At the HISS+SOC level, Al3Pt2Ru2Ti (space group P4mm) shows a calculated E_gap of 0.00 eV.

According to DD-RSH-CAM, chalcopyrite InAgTe2 (+2.25% axial strain in the [110] direction) has a calculated smallest direct gap of 1.064 eV. In experiments on unstrained InAgTe2 (I-42d), the smallest direct gap is 1.12 eV (300 K, absorption).

At the r²SCAN+D3(BJ) level, InGaTe2S (space group Cm) shows an electron effective mass of 0.17 mₑ.

According to HSE12s, InLu2La (space group P4/mmm) (remark: without LO-TO splitting) has a highest optical phonon frequency at Γ of 121 cm^-1.

According to r2SCAN, Pt3W2MoNb6 (space group Immm) has a formation energy from the elements of -0.20 eV atom⁻¹.

At the PBEsol level, ordered Sn0.5Ge0.125Si0.375 (space group R3m) ([1-100]–[0001] shear strain: +2.25%) (remark: without LO-TO splitting) shows a highest optical phonon frequency at Γ of 432 cm^-1.

According to r²SCAN+D3(BJ), ordered Zr0.5Ti0.5Se1.5S1.5 (space group Pm) has a mean nearest-neighbour (NN) separation for sulfur of 2.336 angstrom and a mean nearest-neighbour (NN) separation for selenium of 2.331 angstrom.

According to GW (G0W0 from r²SCAN), SnCl2 (space group C2/m) has a calculated smallest direct gap of 3.734 eV. As measured, SnCl2 (Pnma) has a band gap of 3.9 eV (300 K, diffuse reflectance).

At the rMS-RPBEl level, ordered In0.5Al0.5Au (space group P4/mmm) shows a formation energy from the elements of -0.17 eV atom⁻¹.

At the rev-vdW-DF2 level, TiMo2Si3 (space group Amm2) (+0.75% axial strain in the [010] direction) shows an electronic DOS in a window of about ±0.2 eV centered on the Fermi energy of 0.171 states/eV per atom, a strain-induced change in total energy of 0.757 meV per atom and an applied uniaxial stress (σ > 0 for tension) of 2.224 GPa.

According to r2SCAN, LaTeF (space group P63/mmc) has a lowest q = 0 optical phonon frequency ν_opt (minus sign if imaginary) of 74.75 cm^-1, an average lattice thermal conductivity at 300 K of 4.785 W m-1 K-1, a lattice contribution to the thermal conductivity normal to the c axis at 300 K of 4.396 W m-1 K-1, a c-axis lattice thermal conductivity at 300 K of 5.564 W m-1 K-1 and a directionally averaged lattice thermal conductivity at 300 K without isotope scattering of 4.904 W m-1 K-1.

At the SevenNet-0+D3(BJ) (machine-learned potential) level, TlAgRb2I4 (space group P2/m) (remark: without LO-TO splitting) shows a highest optical phonon frequency at Γ of 93 cm^-1.